First-principles data

Compound  Space group  System  measured  Method  Remark  Result
Mg3La  P63/mmc  -  -  vdW-DF-cx  -  N(E) within ~0.2 eV of E<sub>F</sub> 0.940 states/eV per atom
monoclinic BaO<sub>6</sub>PdS<sub>2</sub>  C2/c, No. 15  same cell size and shape as BaPdSe<sub>2</sub>O<sub>6</sub>  -  SCAN0  -  calculated bandgap 3.94 eV
monoclinic ordered Cu<sub>5</sub>Sn<sub>0.5</sub>Ge<sub>0.5</sub>  C2/m, No. 12  -  -  GGA-PBEsol  -  N(E) within ~0.4 eV of E<sub>F</sub> 0.292 states/eV per atom
TiNbCu4Al2  Pmm2  -  -  r2SCAN meta-GGA  -  mean atomic volume 13.9 Å³/atom
rock-salt NaCl  Fm-3m, No. 225  +2.4% equibiaxial strain in (110), other strain components zero  unstrained NaCl (Fm-3m): band gap 8.6 eV (298 K)  HSE06 hybrid DFT  -  calculated bandgap 6.31 eV
chalcostibite copper antimony disulphide  -  -2.4% equibiaxial strain in (001), other strain components zero  CuSbS2 (chalcostibite, Pnma): highest zone-centre phonon 335 cm⁻¹ (film, Raman)  PET-OMat-S+D3(BJ) (machine-learned potential)  without LO-TO splitting  highest Γ-point phonon frequency 376 cm⁻¹
tetragonal GeNi<sub>5</sub>Sn  P4/mmm, No. 123  -  -  PET-OMat-S (machine-learned potential)  without LO-TO splitting  highest Γ-point phonon frequency 277 cm⁻¹
orthorhombic BeHgS<sub>3</sub>Zn  Imm2, No. 44  +1.5% equibiaxial strain in (100), other strain components zero  -  r2SCAN+D4  without LO-TO splitting  highest Γ-point phonon frequency 532 cm⁻¹